Computed values

Formula & Symmetry & System & Method & Remark & Calculated band gap [eV] & experiment \\
\hline
MnTe & No. 194 & (0001) biaxial strain, ε = +3.6% & TPSS & - & 0.00 & MnTe (P63/mmc): band gap 1.3 eV (roughly, an indirect gap, at liquid-helium temperature, on a bulk sample) \\
β-quartz GeO2 & P6222 & at 6 GPa & HSEsol & - & 5.01 & GeO2 (rutile, P42/mnm) at ambient pressure: band gap 4.68 eV (10 K, optical absorption) \\
HfSnSe$_4$ & No. 65 & - & r2SCAN+rVV10 & - & 0.00 & - \\
MgCoO$_2$ & No. 26 & (001) biaxial strain, ε = -2.25% & PBEsol & doubtful & 0.36 & - \\
Al$_2$GeSiO$_7$ & No. 8 & - & LDA & - & 3.53 & - \\
In3Al2P5 & R3m & - & HSEsol & - & 1.84 & In3Al2P5 (alloy, P63mc): band gap 2.23 eV (nanostructure, 300 K, photoluminescence) \\
Ga$_2$ScIn$_3$N$_6$ & No. 5 & - & LDA & - & 0.94 & - \\
WMoS4 & P-6m2 & - & GW (G0W0@LDA) & - & 1.28 & WMoS4 (alloy, P63/mmc): band gap 1.4 eV (photoluminescence at ambient conditions) \\